Experimentally, LiCoO2 (R-3m) has a thermal conductivity of 4 W/(m K) (polycrystal, 280 K, steady-state). Slack's formula on r²SCAN+U's elastic constants predicts that layered LiCoO2 (R-3m) has a lattice thermal conductivity at 300 K by Slack's formula of 40.1 W/(m K).

DFT-r2SCAN gives Nb2AlB3 (P6/mmm, No. 191) (wavelength: 633, thickness: 10) a chroma C* of 8, a share of sunlight that a flat surface absorbs of 38 %, a share of daylight that a film 10 nm thick passes of 30 % and a width of the hyperbolic range of photon energy of 0.00 eV.

DD-RSH-CAM with spin-orbit coupling gives KBaTiTaO6 (R3m, No. 160) a calculated excess of the least direct gap over the band gap by DD-RSH-CAM of 0.00 eV.

DFT-r2SCAN predicts that Ti2CP (P63/mmc) has a phonon-limited resistivity at 300 K along the best direction in r2SCAN of 26.63 μΩ cm.

r²SCAN+rVV10 predicts that Na3Al(PO4)2 (P-4c2, No. 116) has a magnetic moment of 0.0 μB/atom.

DFT-r2SCAN predicts that Ca6HgSI6Br6 (R-3, No. 148) has a volume of 35 Å³/atom.

r²SCAN+rVV10 gives Be3B (Cmcm, No. 63) a density of 2.00 g/cm³, a cohesive energy of 4.49 eV/atom and a states at Fermi level of 0.115 per eV per atom.

DFT-HSE06 gives ordered K0.6Na0.4F (I4/mmm, No. 139) a calculated band gap of 7.9 eV.

DFT-HSE06 predicts that La2ZnGeN4 (P2_1/m, No. 11) has a calculated least direct gap of 1.84 eV.

r²SCAN+U, averaged at 300 K gives LiMnIO6 (R3, No. 146) a mean hole mass of 5.30 mₑ.

DD-r²SCANH with spin-orbit coupling gives TlAl3(BO3)4 (R32, No. 155) an excess of the least direct gap over the band gap by DD-r2SCANH of 0.19 eV.

DFT-PBEsol predicts that CsCl-type TmMg has a mean linear thermal expansion at 300 K in the full quasi-harmonic approximation by PBEsol of 15.5 10⁻⁶/K, a share of the other modes' expansion at 300 K that stiffening modes cancel, by PBEsol of 0.0 % and an adiabatic warming under pressure at 300 K by PBEsol of 8.2 K/GPa.